Simulation summary

Q: What does r2SCAN+rVV10 give for NaSbO2(OH)2 (space group P-1)?
A: The net magnetic moment is 0.00 μB per atom.

Q: What does r2SCAN+U give for GaCrMo₂O₈ (space group Immm, no. 71)?
A: The net magnetic moment is 0.42 μB per atom.

Q: What does r2SCAN+rVV10 give for K3TaSe4 (space group Pmn21)?
A: The net magnetic moment is 0.00 μB per atom.

Task: estimate the r2SCAN+U result for TiWO₅ (space group C2/m, no. 12).
Answer: net magnetic moment 0.00 μB per atom

Q: What does r2SCAN give for Ni₁₄RuZn₅N₄ (space group P4/m, no. 83)?
A: The net magnetic moment is 0.00 μB per atom.

Q: What does r2SCAN give for GaZr₄Sn₃Te₂Se₂ (space group Pm, no. 6)?
A: The net magnetic moment is 0.00 μB per atom.

Task: estimate the r2SCANh result for TlY5Al12N18 (space group Cm).
Answer: net magnetic moment 0.00 μB per atom

Q: What does r2SCANh give for AgIn8GaAl6O24 (space group Amm2)?
A: The net magnetic moment is 0.00 μB per atom.

Task: estimate the r2SCAN result for Ni₃SnN (space group Pm-3m, no. 221).
Answer: net magnetic moment 0.00 μB per atom

Task: estimate the r2SCAN result for Hf₁₂Ti₃₅Be (space group Amm2, no. 38).
Answer: net magnetic moment 0.00 μB per atom

Q: What does r2SCAN give for LiNi2Al (space group Fm-3m)?
A: The net magnetic moment is 0.08 μB per atom.

Task: estimate the r2SCAN result for Zr₂Pt₂N (space group P-3m1, no. 164).
Answer: net magnetic moment 0.00 μB per atom

Task: estimate the r2SCAN+U result for Rb₆MnW₂O₁₂ (space group C2/m, no. 12) (remark: the magnetic order is undecided).
Answer: net magnetic moment 0.00 μB per atom

Task: estimate the r2SCAN result for PrNiGe₂ (space group Cmcm, no. 63) (remark: 4f moments left out).
Answer: net magnetic moment 0.00 μB per atom
Experimentally, it has a saturation moment per atom of 0.6375 μB (along b, 5 K, SQUID magnetometry at 5 T along the easy b axis).

Task: estimate the r2SCANh result for MgSiAs₂ (space group Pna2₁, no. 33).
Answer: net magnetic moment 0.00 μB per atom

Q: What does r2SCAN+rVV10 give for RbYO2 (space group P63/mmc)?
A: The net magnetic moment is 0.00 μB per atom.

Q: What does HSE06 give for Ge2SiC (space group I-42d)?
A: The net magnetic moment is 0.00 μB per atom.

Task: estimate the HSE06+D3 result for Y₂SeS₂ (space group Pnma, no. 62).
Answer: net magnetic moment 0.00 μB per atom

Task: estimate the r2SCAN+rVV10 result for CoS (space group F-43m, no. 216).
Answer: net magnetic moment 0.00 μB per atom

Q: What does r2SCAN give for Li₂TiTaAl₄ (space group P4/mmm, no. 123)?
A: The net magnetic moment is 0.00 μB per atom.

Task: estimate the r2SCAN result for MgNb₂O₄ (space group Pbcn, no. 60).
Answer: net magnetic moment 0.00 μB per atom

Q: What does HSEsol give for BaMg16Zn15Te32 (space group P1)?
A: The net magnetic moment is 0.00 μB per atom.

Task: estimate the r2SCAN result for InAlP₂ (space group Pmn2₁, no. 31).
Answer: net magnetic moment 0.00 μB per atom

Q: What does r2SCAN+rVV10 give for BaAgInSe₃ (space group Cmcm, no. 63)?
A: The net magnetic moment is 0.00 μB per atom.